## In6S7 (space group P21/m)
M08-SO results
remark: doubtful: the step to a band edge, which was taken from another method's bands, may not hold here
calculated lowest direct band-gap energy E$_{dir}$: 2.697 eV
lab value: band gap 0.93 eV (optical band-edge spectroscopy)

## Ga6 S3 Se2 Te1 (space group P3m1), +1.5% uniaxial strain along [1-100], other dimensions held
rev-vdW-DF2 results
E$_{strain}$: 1.352 meV/atom
uniaxial stress (tension positive): 1.347 GPa